Calculated properties

Q: What does r²SCAN give for KMgSb (P4/nmm)?
A: The cell volume per atom is 32 Å3/atom.
Measurements on it find a volume of 31.65 Å³/atom (diffraction).

Task: estimate the GW (G0W0 from PBE) result for MgZnO2 (R-3m) (-3% uniaxial strain along [0001]).
Answer: computed energy gap 4.7 eV
Experimentally, MgZnO2 (alloy, P63mc) has a band gap of 4.5 eV (film).

Q: What does PBE+D3 give for wurtzite AsGa?
A: The cell volume per atom is 24 Å3/atom.
When AsGa (F-43m) is measured, the volume is 22.59 Å³/atom (diffraction).

Q: What does PBEsol give for Ca2ZnN2 (calcium zinc nitride) (I4/mmm, No. 139) (remark: without LO-TO splitting)?
A: The highest-frequency Γ mode without LO–TO splitting is 679 cm⁻¹.

Task: estimate the r2SCAN+rVV10 result for 1T-Se2Ti (P-3m1, No. 164) (+1.6% (0001) biaxial strain).
Answer: lowest Γ-point phonon frequency excluding acoustic modes (imaginary reported as negative) 128.4 cm⁻¹

Q: What does r²SCAN give for ordered Hf0.5Zr0.5MoSi (Pmc21, No. 26) (under biaxial strain of +1.6% in the (001) plane, other dimensions fixed)?
A: The avg. NN distance rNN is 2.616 Å, the shortest Mo nearest-neighbour distance is 2.541 Å and the longest Mo–neighbour distance in the first coordination sphere is 2.763 Å.

Task: estimate the PBEsol result for L12 Ni3Pt.
Answer: DOS within ~0.2 eV of EF 1.628 states/eV per atom, spin polarisation in the vicinity of the Fermi level -64.36 %, G_Hill 102.4 GPa, polycrystalline Young's modulus (Hill) 268.4 GPa, elastic stiffness coefficient c11 319.9 GPa and elastic stiffness coefficient c12 194.3 GPa

Q: What does LAK give for Ba2AlTaO6 (barium aluminum tantalum oxide) (P4/mmm, No. 123)?
A: The cell volume per atom is 13 Å3/atom.